Compound	Symmetry	Case	Theory	Remark	Result	measured
CuAl	C2/m	(001) surface, outer planes as cut: Al/Al/Cu2/AlCu at depths of 0.0/0.2/1.5/2.8 Å, axes: 12.1 × 4.1 × 6.9 Å	rev-vdW-DF2	not checked against measurements	WF 4.26 eV	-
amorphous indium gallium zinc oxide with an atomic ratio of In:Ga:Zn = 3:1:2	-	O atom (bonded to 1 In, 1 Ga and 2 Zn; 3.15 Å from the defect) at an O vacancy holding one H (charge -1; as H on metal; the missing O was bonded to 1 In, 1 Ga and 2 Zn; nearest metals Zn at 1.9 Å, Ga at 1.9 Å, Zn at 2.4 Å, In at 3.2 Å and Ga at 3.4 Å)	HSE06 on r²SCAN geometries	such values missed their lab check; a learned potential made the glass; it may ionize in a larger cell; metals trap two of the electrons, and in HSE06 such forms are almost never as stable as charge +1	¹⁷O NMR quadrupolar coupling parameter C_Q -2.55 MHz	-
pristine rhodium (111) substrate	-	C atom (in CH3; bonded to 3 H, and to 3 Rh of the surface) of reacted GaMe3 (split into CH3Ga (on Rh) and 2 × CH3 (on Rh)), adsorption density 1.01 nm⁻²	RPBE ΔSCF on r²SCAN+rVV10 geometries	not checked against measurements; other products may be lower	C 1s core-level shift (CLS) referenced to C with 3 H and one Ga as bonded neighbors in the free TMGa molecule, corrected by adding the work function of the adsorbate-free surface -0.44 eV	-
NiCp adsorbed on Ni/Si-terminated NiSi(010) (axes b < a < c)	-	-	r²SCAN+rVV10//rev-vdW-DF2	the same calculation in rev-vdW-DF2 missed its lab check	formation energy, ΔE_form, using solid Ni, CH4 gas and H2 gas as references 4.46 eV	-
InGaZnO4	P2/m	S_O center, ordered cation arrangement, at the O site with 1 Ga and 3 In nearest neighbours, mean distance 2.15 Å, net magnetization 1 μB in charge state +1 and 0 μB in charge state 0, metastable structure in charge state +1	DFT (r2SCAN)	one charge is never the lowest (negative U); one charge would lose its carrier to a band; such values missed their lab check	effective harmonic phonon energy of the q = +1 potential energy curve in the +1/0 configuration coordinate diagram 19 meV; Franck–Condon relaxation energy in charge state 0 after a vertical transition from charge state +1 0.42 eV; Huang–Rhys S of the final charge state 0 after a vertical transition at the geometry of charge state +1 9.4; effective harmonic phonon energy of the q = 0 potential energy curve in the +1/0 configuration coordinate diagram 28 meV; luminescence band width at 0 K for capture of an electron by the defect with charge +1 0.37 eV	-
amorphous indium gallium zinc oxide with an atomic ratio of In:Ga:Zn = 4:1:1	-	Ga atom (bonded to 4 O; 2.99 Å from the defect) at interstitial H (charge +1; as a hydroxyl; nearest metals In at 2.4 Å, In at 2.8 Å, In at 2.8 Å, In at 2.9 Å and Ga at 3.0 Å)	HSE06 on r²SCAN geometries	such values missed their lab check; a learned potential made the glass	C_Q (e²qQ/h) of ⁷¹Ga -18.9 MHz	-
Co	P63/mmc	N_i center, FM state, most stable position, N 6-fold coordinated to Co	RPBE	-	q_Bader(N) -1.13 e; nitrogen atomic volume V from Bader partitioning 7.3 Å³; magnetic moment on the N atom 0.02 μB; defect-induced change in the total magnetic moment -2.0 μB	-
α-Al2O3	-	N_i center	r²SCAN with HSE06 band edges	a lower state may be missing; such peaks were too low in GaN	peak photon energy emitted if electron capture by the 0 charge state is radiative 2.32 eV	-
Ti(N(CH3)2) adsorbed on N/Ti-terminated TiN(100)	-	-	RPBE//rev-vdW-DF2	the same calculation in rev-vdW-DF2 missed its lab check	ΔE_f [Ti(s), CH4(g), NH3(g), H2(g) reference] 3.54 eV	-
SrPtGe	P213	r2SCAN-relaxed structure	DFT (PBEsol)	-	G/A (ballistic) across (001) 0.170 ×10¹⁵ S/m²; G/A (ballistic) across (110) 0.183 ×10¹⁵ S/m²; G/A (ballistic) across (111) 0.189 ×10¹⁵ S/m²	-
acac(ads) + NH3(ads) → Hacac(ads) + NH2(ads) on Cu(111)	-	Hacac: acetylacetone (enol), acac: acetylacetonate	optB88-vdW//rev-vdW-DF2	not checked against measurements	energy of reaction with all species adsorbed separately 0.48 eV	-
CdMo6S8	R-3	r2SCAN structure	LAK	-	G/A (ballistic) across (0001) 0.241 ×10¹⁵ S/m²; G/A (ballistic) across (10-10) 0.225 ×10¹⁵ S/m²; G/A (ballistic) across (11-20) 0.223 ×10¹⁵ S/m²; G/A (ballistic) across (10-11) 0.245 ×10¹⁵ S/m²	-
antipolar orthorhombic (Pbca) Hf0.5Zr0.5O2 with Al on 6.25% of the cation sites, Y on 6.25% of the cation sites and compensating vacancies on 3.12% of the O sites	-	stress-free, one quasi-random Hf14Zr14Al2Y2O62 cell	DFT (LDA)	not checked against measurements	calculated band gap E_g (counting any defect levels) 3.83 eV	-
TiO2 in the rutile structure with Al on 2 of the Ti sites and 1 O site left vacant in 16 formula units	-	film orientation: (101), biaxial strain: +2%, space group: P1, configuration: lowest in energy found	r²SCAN+rVV10	not checked against measurements; the rutile cell can't hold a distortion that may lower it; for one orientation of the dopants	strain energy relative to the unstrained cell 25.3 meV per formula unit; ½(σ_11 + σ_22) in the film plane (positive when tensile) 6.2 GPa	-
LaNi4Si	Cmmm	after r2SCAN structural relaxation, unit cell with c < a < b	DFT (r2SCAN)	-	product of bulk resistivity and electron mean free path for current along a, with constant mean free path 17.1 ×10⁻¹⁶ Ω m²; resistivity–mean free path product for transport along b, constant-λ approximation 9.98 ×10⁻¹⁶ Ω m²; resistivity–mean free path product for transport along c, constant-λ approximation 11.9 ×10⁻¹⁶ Ω m²; product of bulk resistivity and electron mean free path ρ_0λ (constant λ, conductivity averaged over directions) 12.4 ×10⁻¹⁶ Ω m²	-
HfO2/In-terminated InAs(001)	-	Hf atom (bonded to 6 O at 2.01 to 2.28 Å; 4.3 Å into the amorphous HfO2 from the interface) in a stack	PBEsol ΔSCF on HSE06 geometries	atoms' shifts narrowly missed their lab check; one small model of the interface; the frozen core made Hf's shifts 21% too large in test molecules	core-level shift (CLS) of Hf 4f from its mean binding energy at interior sites of the amorphous HfO2 0.13 eV; Hf 4f binding-energy shift in the initial-state approximation, referenced to the mean line inside the amorphous HfO2 layer 0.13 eV; final-state term of ΔE_B(Hf 4f) relative to the mean line inside the a-HfO2 0.00 eV	-
loss of one H atom from adsorbed CH3CHCH3 to the surface, forming CH3CHCH2* and H*, on Al-terminated Al3Ti(110)	-	-	optB88-vdW//rev-vdW-DF2	the same calculation in rev-vdW-DF2 missed its lab check	activation energy from the adsorbed reactant 1.33 eV	-
free-standing (-101) slab of monoclinic (P21/c) HfO2 with 8 cation layers	-	with 1 adsorbed NH3 per face in a 35 Å² surface unit cell	one-shot HSE06 on r²SCAN+rVV10 orbitals and geometries	not checked against measurements; sensitive to the arrangement of H; the k-mesh can miss a band edge	electron affinity (EA) from the bulk conduction band minimum, higher-vacuum-level face 1.37 eV; bulk-based EA of the surface with the lower E_vac 0.59 eV	-
C40 VSi2	P6222	-	RPBE	-	unit-cell parameter a 4.5919 Å; c 6.4028 Å	a = 4.573, c = 6.374 Å (diffraction)
amorphous Si3N4, surface groups: 4.3 NH2/nm² + 4.3 NH/nm²	-	reaction N-H* + HfCpCl3 → N-Hf(C5H5)Cl2* + HCl (HfCpCl3 = trichloro(cyclopentadienyl)hafnium) at a full inhibitor layer of acetic acid (bound by AcOH + NH2* → C2H3O2* + NH3; 4.3 per nm²), less one molecule per cell,, cell footprint 1.16 nm²	r²SCAN+rVV10	one patch of a glass that a learned potential made; the slab has a lower form	Hf–N distance between the reacting atoms in the transition state 2.12 Å; N–H distance between the reacting atoms in the transition state 1.61 Å; Hf–Cl distance between the reacting atoms in the transition state 3.83 Å; H–Cl distance between the reacting atoms in the transition state 1.41 Å	-
F–F pair (neutral atoms, isolated)	-	ΔE = E_pair − ΣE_atom, lowest electronic state identified	scalar-relativistic MP2	not checked against measurements; less sure, as one determinant describes the pair poorly	V(r = 0.45 Å) 295.8 eV	-
CoSi	P213	free-standing 0.66 nm thick (100) film, 12 atomic layers, both faces Co/Si-terminated and cut 0.87 Å above the next Co/Si layer, with 5.2 N atoms/nm² adsorbed in an ordered layer on the top face, 300 K, current along the more conductive in-plane <100> axis	PBEsol on rescaled r²SCAN geometries	not checked against measurements; functionals differ widely on its moments	G_ball/W 2.50 G₀/nm; Sharvin conductance per unit cross section G_Sh/A 0.294 ×10¹⁵ S/m²; ballistic conductance per unit area relative to bulk 3.89; bulk-normalized conductivity (CRTA, same τ as bulk) 2.51; majority-spin fraction of the ballistic conductance 46 %; ballistic conductance normalized to the clean-film value in the same crystallographic direction 0.733	-
Pd2Si	P-62m	(10-11) surface, outer planes as cut: Si/PdSi/Si/Pd at depths of 0.0/0.5/1.0/1.2 Å	r²SCAN+rVV10//rev-vdW-DF2	not checked against measurements	E_surf (at mid-range chemical potentials) 1.86 J/m²	-
InMe3 adsorbed on α-quartz SiO2(0001) with 9.7 geminal silanols per nm²	-	coverage 0.70 per nm², intact	rev-vdW-DF2//r²SCAN+rVV10	the same calculation in r2SCAN+rVV10 missed its lab check	E_slab+ads − E_slab − E_ads,free -0.57 eV	-
solid Cr(C6H6)2	-	molecular crystal, space group Pa-3, 4 formula units per primitive cell	rev-vdW-DF2	this method missed its lab check on differences between like compounds	zero-point energy change on sublimation -2.1 kJ/mol	-
the gas-phase dissociation Cu(OAc)2 → Cu(OAc) + OAc	-	-	B2GP-PLYP-D3(BJ)//ωB97X-D3(BJ)	not checked against measurements	0 K bond dissociation energy 3.02 eV	-
aq. reaction yielding NH3 + Si(OH)3(OS(O)2(OH)) from Si(OH)3(NH2) + H2SO4	-	1 M undissociated species in pure water, implicit solvent only	LC-ωPBE-D3(BJ)/SMD//B3LYP-D4	checked against only a few measurements	ΔG of reaction (25 °C) -28.2 kJ/mol	-
4H-SiC	-	Cu_Si center, 4H polytype, charge -1, spin 1, on the hexagonal site of Si, about C3v symmetry, nucleus: Si with 4 C at 1.85 to 1.90 Å, 3.06 Å from the atom with the most spin, mean of 6 alike	r²SCAN on HSE06 geometries	not fully relaxed; the isotropic part lacks core polarization	²⁹Si isotropic hf coupling (A_xx + A_yy + A_zz)/3 4.93 MHz; anisotropic ²⁹Si hyperfine constant b (A∥ = a + 2b) -0.62 MHz	-
lone Ru adatom on the Mo-alloyed W(110) surface, with Mo in 25% of top-layer sites	-	-	RPBE	the same calculation in r2SCAN+rVV10 missed its lab check on metal adatoms; the added element's arrangement is assumed	ΔE_ads from the free atom (negative = exothermic) -6.190 eV	-
reaction ZrCl* + H* → Zr* + HCl* on Si-terminated ZrSi2(021) (axes c < a < b)	-	-	harmonic transition-state theory on rev-vdW-DF2	this method missed its lab check on barriers; probably too high; no saddle, and the path may rise further	log10 of the forward reaction rate per site in s⁻¹ at unit coverages and 200 °C -15.0; log10 of the forward reaction rate per site in s⁻¹ at unit coverages and 300 °C -10.0; log10 of the forward reaction rate per site in s⁻¹ at unit coverages and 400 °C -6.4	-
Σ57 (227)[1-10] symmetric tilt grain boundary in CsCl-type NiAl	-	-	RPBE	not checked against measurements	γ_GB 1.026 J/m²	-
amorphous indium gallium zinc oxide with an atomic ratio of In:Ga:Zn = 2:2:1	-	O atom (bonded to 3 In and 1 Zn; 3.16 Å from the defect) at interstitial H (charge +1; as a hydroxyl; nearest metals Ga at 2.4 Å, In at 2.6 Å, In at 2.7 Å, In at 3.0 Å and Ga at 3.3 Å)	DFT (r2SCAN)	not checked against measurements; a learned potential made the glass; includes a lasting rearrangement of the glass; without the cell's charged background, about 0.2 eV higher per unit of positive charge; with the core hole its sign may differ	O 1s binding energy shift in the initial-state approximation, relative to the O mean in the pristine film 0.18 eV; initial-state ΔBE(O 1s) vs. the same atom without the defect 0.02 eV	-